{"formula": "Ta2AgPd3Cu2", "sg": "I4/mmm, #139", "xc": "MACE-MPA-0 (machine-learned potential)", "B0 [GPa]": 150}
{"formula": "Li3As", "sg": "Immm, #71", "experimental value": "Li3As (Na3As type, P63/mmc): density 2.45 g/cm³ (X-ray density)", "xc": "r2SCAN", "lattice parameter along the a axis [Å]": 4.321, "b lattice parameter [Å]": 4.322, "c [Å]": 6.102, "density [g/cm³]": 2.790, "mean nearest-neighbor separation [Å]": 2.645, "mean interatomic distance between arsenic and its 8 nearest neighbouring atoms [Å]": 2.645}
{"formula": "antiperovskite Ca3SnO", "sg": "Pm-3m", "xc": "AM05", "formation enthalpy [eV per atom]": -1.72}
{"formula": "Ti3AlN2 MAX phase", "case": "manganese-on-titanium substitution (6-fold site), sublattice concentration 1/24", "xc": "r2SCAN", "density of electronic states g(E) within roughly 0.4 eV on either side of the Fermi level [states/eV per atom]": 0.444, "degree of spin polarisation around EF [%]": 0.76, "net magnetic moment of the simulation cell (spin only) [μB]": 3.017, "largest atomic spin magnetic moment [μB]": 3.722}
{"formula": "Ba2CuBiO6", "sg": "I4/mmm, #139", "case": "neutral oxygen vacancy defect (site 1 of 2), supercell of 40 atoms", "xc": "HSE06", "calculated HOMO-LUMO gap [eV]": 0.000}
{"formula": "TiMnIrZn", "sg": "F-43m, #216", "xc": "PBEsol", "net magnetic moment μ [μB per atom]": 0.49}
{"formula": "Pd3Cu7(100)", "sg": "C2/m, #12", "case": "19.3 Å slab", "xc": "HISS", "density of electronic states g(E) within roughly 0.2 eV on either side of the Fermi level [states/eV per atom]": 0.178}
{"formula": "BaCa2MgSnSiO8", "sg": "P3, #143", "xc": "PBEsol", "mh* (harmonic average over directions) [m_e]": 2.484, "max. Γ phonon freq. (computed cell) [cm-1]": 907.2}
{"formula": "Sc2Te3", "sg": "P-1, #2", "case": "sulfur-on-tellurium substitution (site 1 of 6), sublattice concentration 1/24", "xc": "HSE06", "calculated widest band gap in the vicinity of the Fermi level [eV]": 0.796, "calculated HOMO-LUMO gap [eV]": 0.796}
{"formula": "Ba5Sr4(100)", "sg": "I4/mmm, #139", "case": "21.5 Å slab", "xc": "vdW-DF-cx", "density of electronic states g(E) within roughly 0.2 eV on either side of the Fermi level [states/eV per atom]": 0.811}
{"formula": "SrZn2AlSi", "sg": "C2", "xc": "vdW-DF2", "density of electronic states g(E) within roughly 0.4 eV on either side of the Fermi level [states/eV per atom]": 0.237}
{"formula": "Mg4Hf3ZrNi8", "sg": "I4/mmm, #139", "xc": "PET-OMat-S (machine-learned potential)", "B0 [GPa]": 119}
{"formula": "KGdS2(11-20)", "sg": "R-3m, #166", "case": "8.1 Å slab", "xc": "LDA", "net magnetic moment μ [μB per atom]": 1.75}
{"formula": "Mg3Se2Te(010)", "sg": "Cc, #9", "case": "6.5 Å slab", "xc": "r2SCAN", "electron affinity χ [eV]": 3.00}
{"formula": "MgPtPdAu", "sg": "Pmmm, #47", "case": "lead-on-magnesium substitution, sublattice concentration 1/8", "xc": "r²SCAN+rVV10", "substitution energy [eV]": 1.22}
{"formula": "Y6PSb5", "sg": "C2/m", "xc": "PET-OMat-S (machine-learned potential)", "B0 [GPa]": 60}
{"formula": "SrMg2N2", "sg": "P4mm", "case": "Si substituting for N (site 2 of 2), 1 in 16", "xc": "LAK", "remark": "doubtful: it includes the strain energy of another functional's geometry", "substitution energy [eV]": 2.61}
{"formula": "α-CuGaO2", "experimental value": "band gap 2.55 eV (powder, optical absorption)", "xc": "WC", "calculated widest band gap in the vicinity of the Fermi level [eV]": 0.933, "calculated HOMO-LUMO gap [eV]": 0.933}
{"formula": "CoCu4Al5", "sg": "C2/m, #12", "xc": "r2SCAN", "shortest interatomic contact [Å]": 2.395}
{"formula": "LaCo2P2(100)", "sg": "P4/nmm, #129", "case": "4.0 Å slab", "xc": "SOGGA", "work function φ [eV]": 3.38}
{"formula": "MgY2O4", "sg": "Imma", "case": "Hf substituting for Y (6-fold site), 1 in 8", "xc": "AM05", "remark": "doubtful", "net magnetic moment of the simulation cell (spin only) [μB]": 0.149, "largest atomic spin magnetic moment [μB]": 0.035}
{"formula": "Ca4Cu3Al", "sg": "Pmm2, #25", "case": "lithium-on-copper substitution (site 1 of 3), sublattice concentration 1/12", "xc": "HSE06", "substitution energy [eV]": 0.34}
{"formula": "stannite-type Cu2HgSnS4", "xc": "SG4", "calculated HOMO-LUMO gap [eV]": 0.049}
{"formula": "Ag3Sn", "case": "(0001) slab, about 7 Å thick, with lead in place of the outermost tin", "xc": "LDA (VWN)", "calculated VBM–CBM gap [eV]": 0.00}